Task: estimate the r2SCAN result for Ca$_{5}$In$_{2}$Sb$_{2}$P$_{4}$ (Pbam).
Answer: shear modulus μ 30 GPa and modulus of elasticity 75 GPa

Q: What does r2SCAN give for Mn2NiBe (P4/nmm)?
A: The maximum on-site magnetic moment is 3.50 μ_B, the saturation magnetisation μ_0M_s is 0.11 T and the modulus of the electron spin polarization P(E$_{F}$) is 2 %.

Task: estimate the r2SCAN with the gap of HSE06, with independent particles result for NaAgGeS$_{3}$ (Cc).
Answer: optical constant k of the film at 193 nm 1.12 and film RI at 193 nm 2.27

Q: What does r2SCAN give for Sc$_{2}$C (P$\bar{3}$m1)?
A: The E$_{form}$ is -0.55 eV/atom.

Q: What does TASK give for orthorhombic MgSiN$_{2}$?
A: The excess of the minimum direct energy gap over E$_{g}$ (DFT, TASK functional) is 0.40 eV.

Q: What does MPB, on r2SCAN with the gap of HSE06 give for Mg$_{2}$HfTiO$_{6}$ (R3)?
A: The shortest anomalous-dispersion wavelength λ$_{min}$ of a waveguide is 611 nm.

Q: What does r2SCAN give for a (001)-oriented NaPb$_{2}$LaSe$_{4}$ surface (Imma)?
A: The ionisation energy is 4.55 eV.

Task: estimate the isotropic Eliashberg theory in r2SCAN result for AcCd$_{2}$ (Imma).
Answer: r2SCAN superconducting transition temperature from isotropic Eliashberg theory 2.0 K

Q: What does r2SCAN+rVV10 give for ScIrSe$_{3}$ (Pna2$_{1}$)?
A: The magnetic moment per atom is 0.00 μ_B/atom.

Q: What does r2SCAN+rVV10 give for Gd$_{2}$MnIrB$_{4}$ (P2$_{1}$/m)?
A: The shear modulus μ is 114 GPa and the modulus of elasticity is 278 GPa.

Task: estimate the strained cells' levels (r2SCAN, without spin-orbit coupling) result for RhIrS$_{3}$ (R$\bar{3}$) (temperature: 600, bands: hse06, carriers: holes, doping: 19).
Answer: DP constant for holes 2.4 eV

Task: estimate the Boltzmann equation in PET-MAD, on a structure that the potential relaxed and DFT didn't result for TlGe$_{2}$Te$_{3}$ (P$\bar{3}$1m) (temperature: 300).
Answer: proportion of lattice thermal conductivity due to interband phonon tunnelling at 300 K (Boltzmann transport, machine-learned interatomic potential) 25.54 %, Γ$_{4ph}$/Γ$_{total}$ of heat-carrying modes (300 K, BTE, ML potential) 14.2 %, thermal-conductivity-weighted median phonon mean free path at 300 K from the BTE with a machine-learning interatomic potential 13.6 nm, a-axis lattice thermal conductivity at 300 K (BTE, machine-learned potential) 0.52 W m⁻¹ K⁻¹, lattice thermal conductivity along the b axis at 300 K from the Boltzmann transport equation with a machine-learning potential 0.52 W m⁻¹ K⁻¹ and κ$_{L}$ along c at 300 K (MLIP-BTE) 0.32 W m⁻¹ K⁻¹

Task: estimate the HSE06, on the structure from r2SCAN result for BiIn2S4 (P4/nnc).
Answer: optical dielectric constant ε$_{∞}$ calculated with HSE06 6.03

Q: What does r2SCAN+U give for NaCaFe$_{6}$Ti$_{7}$TaO$_{24}$ (R3) (remark: the magnetic order is undecided)?
A: The maximum on-site magnetic moment is 3.43 μ_B, the saturation magnetisation μ_0M_s is 0.00 T and the energy of the lowest non-ferromagnetic order relative to the ferromagnetic state is 0.0 meV per magnetic atom.

Task: estimate the Boltzmann equation in r2SCAN+U result for BiMnSnO$_{5}$ (Pbam) (temperature: 300).
Answer: mean phonon Γ/ω at 300 K (r2SCAN+U BTE) 2.53 % and wave-like tunneling fraction of the lattice thermal conductivity at 300 K from the Boltzmann transport equation with r2SCAN+U 20.00 %

Q: What does r2SCAN+rVV10 give for BiZn2AlTe2 (P3m1)?
A: The ρ$_{calc}$ is 5.86 g/cm3, the ΔE vs. competing phases is 25 meV/atom and the cohesive energy per atom is 2.78 eV/atom.

Task: estimate the HSE06 result for CaGe$_{5}$(P$_{2}$Se$_{6}$)$_{3}$ (P1).
Answer: calculated bandgap 2.29 eV

Task: estimate the r2SCAN+D4 result for tsumoite (BiTe).
Answer: E$_{form}$ -0.23 eV/atom
When it is measured, the formation enthalpy is -34 kJ/mol, or -0.1762 eV/atom (298 K, EMF of concentration cells).

Task: estimate the r2SCAN+rVV10 result for Lu2SbTe (R-3m).
Answer: calculated bandgap 0.00 eV

Q: What does r2SCAN+rVV10 give for the (101) surface of alpha-KrF2 (I4/mmm)?
A: The E$_{surf}$ is 0.16 J m⁻².

Q: What does r2SCAN+rVV10 give for MgPo (F-43m)?
A: The magnetic moment per atom is 0.00 μ_B/atom.

Task: estimate the derived from AMSET without the carriers' screening of phonons (r2SCAN's bands fitted to HSE06's, with spin-orbit coupling), and from the phonons' Boltzmann equation (r2SCAN) result for ZnTeO4 (P2/c).
Answer: peak p-type ZT at 900 K with the lattice thermal conductivity scaled from 300 K 0.090

Q: What does r2SCAN give for a (100)-oriented LiRhGeO$_{4}$ surface (Imma)?
A: The E$_{surf}$ is 1.51 J m⁻².

Q: What does r2SCAN+rVV10 give for LiZrPtIn (F$\bar{4}$3m)?
A: The E$_{form}$ is -0.86 eV/atom.

Task: estimate the HSE06 result for Ga$_{3}$SiAsTeSe$_{2}$ (P3m1).
Answer: calculated minimum direct energy gap 1.34 eV

Task: estimate the HSE06 result for SnGeSeS (Pmc2$_{1}$).
Answer: calculated minimum direct energy gap 1.21 eV

Task: estimate the r2SCAN with the gap of HSE06, with independent particles result for BiAuO$_{2}$ (Pnma).
Answer: optical constant k of the film at 248 nm 1.57 and film RI at 248 nm 2.78

Task: estimate the r2SCAN result for a (001)-oriented ReAl$_{2}$ surface (I4/mmm).
Answer: work function Φ 3.42 eV

Task: estimate the r2SCAN result for ThNi$_{2}$Si$_{2}$ (I4/mmm).
Answer: calculated bandgap 0.00 eV

Q: What does r2SCAN give for Mg5In6 (C2/m)?
A: The compression modulus is 45 GPa.

Q: What does HSE06 give for CaBi$_{2}$O$_{4}$ (P1)?
A: The calculated bandgap is 3.95 eV.

Task: estimate the r2SCAN, calibrated result for Ti$_{3}$Sn$_{11}$O$_{7}$ (P2$_{1}$) (element: Sn).
Answer: δ$_{IS}$(¹¹⁹Sn) 1.98 mm/s